DFT results

r2SCAN+SOC predicts that SrYAl4 intermetallic (F-43m, cubic) (biaxial ε∥ = +0.5%, (110) plane) has a theoretical band gap of 0.00 eV.

MACE-MPA-0 (machine-learned potential) predicts that magnesium silver tin telluride (MgAg2SnTe4) (I-4, tetragonal) (ε_[100] = +1.2%, uniaxial) has a lowest optical phonon at the zone centre (negative if imaginary) of 30.91 cm⁻¹.

r2SCAN predicts that Cs2Al2Se3S (Pm) has a static dielectric constant of 7.0.

r2SCAN+SOC predicts that PdGe (R-3m) has a volume of 17.5 Å³/atom. As measured, PdGe (Pnma) has a volume of 15.75 Å³/atom (diffraction).